Volume: theory against experiment

MoCoB (Pnma): expt.: 10.39 Å³/atom (diffraction); 10.26 Å³/atom (diffraction) | calculated: r2SCAN+rVV10 10.01 Å³/atom; DFT-r2SCAN 10.06 Å³/atom; DFT-PBE 10.24 Å³/atom; LAK 10.39 Å³/atom; PET-MAD-S 1.6 (machine-learned potential) 10.06 Å³/atom; DFT-PBEsol 9.96 Å³/atom
C18H16N2O6 (P-1): expt.: 9.69 Å³/atom (100 K, diffraction) | calculated: r2SCAN+rVV10 9.2 Å³/atom
CeSi (Pnma): expt.: 24.42 Å³/atom (diffraction) | calculated: SevenNet-l3i5 (machine-learned potential) 23.16 Å³/atom; DFT (LDA) 21.77 Å³/atom; optB86b-vdW 23 Å³/atom; DFT-HSE06 24.67 Å³/atom; DFT-PBEsol 22.27 Å³/atom; DFT-r2SCAN 24.45 Å³/atom; MS2 23.77 Å³/atom; r2SCAN0 24.86 Å³/atom
Sr3Rh8B6 (Fmmm): expt.: 13.92 Å³/atom (diffraction) | calculated: DFT-r2SCAN 13.97 Å³/atom
NH4AsO2 (P21/c): expt.: 9.80 Å³/atom (293 K, diffraction); 9.55 Å³/atom (100 K, diffraction) | calculated: r2SCAN+rVV10 9.22 Å³/atom
Zr3Co (Cmcm): expt.: 19.83 Å³/atom (diffraction) | calculated: DFT-HSE06 19.79 Å³/atom; PET-OMAD-S (machine-learned potential) 19.05 Å³/atom; HSE12s 19.98 Å³/atom; HSE03 19.78 Å³/atom; DFT-PBEsol 19.01 Å³/atom; DFT (LDA) 18.45 Å³/atom; DFT-PBE 19.83 Å³/atom; DFT-r2SCAN 19.93 Å³/atom
Pb2(CO3)(S2O3) (Pnma): expt.: 14.89 Å³/atom (diffraction); 14.92 Å³/atom (diffraction) | calculated: DFT-r2SCAN 15.04 Å³/atom
C4H18Cl4MnN8O4 (P21/c): expt.: 10.54 Å³/atom (293 K, diffraction) | calculated: r2SCAN+rVV10 10.16 Å³/atom
rock-salt HfN (Fm-3m): expt.: 11.53 Å³/atom (diffraction) | calculated: MS-PBEl 11.49 Å³/atom; PBE0 11.55 Å³/atom; DFT-HSE06 11.55 Å³/atom; DFT (LDA) 11.13 Å³/atom; DFT-PBEsol 11.37 Å³/atom; HISS 11.46 Å³/atom; BLYP 12.12 Å³/atom; DFT-PBE 11.72 Å³/atom
fcc Ag: expt.: 16.87 Å³/atom (diffraction); 17.05 Å³/atom (293 K, diffraction); 17.06 Å³/atom (diffraction) | calculated: DFT (LDA) 16.04 Å³/atom; BEEF-vdW 18.68 Å³/atom; DFT-PBEsol 16.64 Å³/atom; r2SCAN+rVV10 17.01 Å³/atom; vdW-DF3-opt2 17.17 Å³/atom; DFT-PBE 17.83 Å³/atom; PBE0 17.68 Å³/atom; revTPSS 16.62 Å³/atom
Aurivillius-phase Bi2W2O9 (Pbcn): expt.: 13.41 Å³/atom (298 K, diffraction) | calculated: r2SCAN+rVV10 13.27 Å³/atom; DFT-r2SCAN 13.6 Å³/atom; r2SCANh 13.51 Å³/atom; DFT-HSE06 13.77 Å³/atom
C6H11Cl3O2 (P21): expt.: 10.74 Å³/atom (293 K, diffraction) | calculated: r2SCAN+rVV10 10 Å³/atom
GdZn5 (P6/mmm): expt.: 17.63 Å³/atom (diffraction) | calculated: DFT-PBEsol 16.48 Å³/atom; SevenNet-l3i5 (machine-learned potential) 17.47 Å³/atom
Ba2Gd2Si4O13 (C2/c): expt.: 13.62 Å³/atom (293 K, diffraction) | calculated: DFT-r2SCAN 13.69 Å³/atom
Tutton salt Rb2Zn(SeO4)2·6H2O: expt.: 11.69 Å³/atom (293 K, diffraction) | calculated: DFT-r2SCAN 11.59 Å³/atom
Cd3Sc2Ge3O12 (Ia-3d): expt.: 12.08 Å³/atom (diffraction) | calculated: DFT-r2SCAN 12.13 Å³/atom